How well do first-principles methods describe Sm2O3 (C2/m)?

Bulk modulus
- lab: 153 GPa (powder, pressure-volume equation of state)
- lab: 125 GPa (polycrystal, fit of published Young's and shear moduli to zero porosity and 0 degC)
- calculated, DFT (r2SCAN): 143 GPa

Shear modulus
- lab: 54.8 GPa (polycrystal, room-temperature moduli extrapolated linearly to zero porosity)
- calculated, DFT (r2SCAN): 60 GPa

Density
- lab: 7.43 g/cm³ (monoclinic)
- lab: 7.68 g/cm³ (monoclinic)
- lab: 7.74 g/cm³ (B, monoclinic)
- calculated, hybrid DFT (HSE06): 7.76 g/cm³
- calculated, DFT (PBEsol): 7.89 g/cm³
- calculated, DFT (PBE): 7.59 g/cm³
- calculated, r2SCANh: 7.78 g/cm³
- calculated, DFT (r2SCAN): 7.74 g/cm³